Experimentally, unstrained Si (Fd-3m) has a shear modulus of 65.97 GPa (298 K) and a Young's modulus of 160 GPa (298 K). We ran PBEsol on hexagonal diamond Si (P63/mmc) (+2% biaxial strain in the (0001) plane) and found that its Hill shear modulus is 59.40 GPa, its Young's modulus (Voigt–Reuss–Hill average) is 143.2 GPa, its second-order elastic constant C11 is 168.0 GPa, its second-order elastic constant C12 is 40.94 GPa and its second-order elastic constant C13 is 28.47 GPa.
We ran MACE-MPA-0 (machine-learned potential) on TaNbSi (P3m1) and found that its second-order elastic constant C44 is 44.19 GPa, its Voigt-Reuss-Hill Poisson ratio ν_VRH is 0.415, its longitudinal acoustic velocity (polycrystalline average) is 4.371 km/s, its transverse sound velocity v_t of the polycrystalline aggregate is 1.664 km/s and its Debye temperature from elastic constants is 217.6 K.
When the potassium lanthanum telluride KLaTe₂ (R3̄m) is calculated with HSE06@PBE, the calculated smallest direct gap is 2.823 eV.
When intermetallic CuRu₃ (P6̄m2) is calculated with PBEsol, the average DOS within approximately ±0.2 eV of the Fermi level is 0.712 states/eV per atom, the ⟨v_F⟩ is 5.192 10⁵ m/s, the Hill shear modulus is 134.7 GPa, the Young's modulus (Voigt–Reuss–Hill average) is 347.9 GPa, the second-order elastic constant C11 is 518.0 GPa and the second-order elastic constant C12 is 183.8 GPa.
In the lab, Cu2O (Pn-3m) shows a hole mass of 0.58 m_e (cuprite). We ran SCAN on Cu2O (Pn-3m) and found that its hole conductivity effective mass (directional harmonic mean) is 0.414 mₑ.
We ran PBEsol on gamma-ZrH (P42/mmc) (+2.25% shear strain between [001] and [100]) and found that its average DOS within approximately ±0.2 eV of the Fermi level is 0.550 states/eV per atom, its ⟨v_F⟩ is 3.153 10⁵ m/s, its direction-averaged Drude plasma frequency is 4.087 eV, its product of resistivity and electron mean free path, averaged over directions is 12.48 10⁻¹⁶ Ω m², its strain energy E_s is 0.806 meV per atom and its shear stress is 0.965 GPa.
In experiments on NaTiO2 (R-3m), a = 3.037, c = 16.26 Å (powder XRD). We ran PBEsol on O3-NaTiO₂ and found that its theoretical density is 4.115 g/cm³, its mean nearest-neighbour distance is 2.127 Å, its lattice parameter a is 2.955 Å, its unit-cell parameter c is 16.46 Å and its mean distance d_avg of the 3 nearest atoms from the O site is 2.058 Å.
We ran GFN1-xTB (tight binding) on Ni₃Si (trinickel silicide) (Pm3̄m) and found that its V/N is 12.7 Å³ per atom.